Calculated properties

| crystal | symmetry | case | method | cell volume per atom [Å3/atom] | measured |
|---|---|---|---|---|---|
| Zr<sub>2</sub>ZnAl<sub>3</sub> | R-3m, #166 | - | SCAN+rVV10 | 17.1 | - |
| L12 Fe<sub>3</sub>Pt | Pm-3m, #221 | (110)-plane biaxial strain: -1.2% | r²SCAN+rVV10 | 13.0 | unstrained Fe3Pt (Pm-3m): volume = 14.49 Å³/atom (diffraction) |
| Ag<sub>2</sub>CdI<sub>4</sub> | P-42m, #111 | - | DFT-HSE06 | 39.6 | - |
| InGaAsSb | P4mm, #99 | (001)-plane biaxial strain: -0.75% | HISS+SOC | 25.4 | - |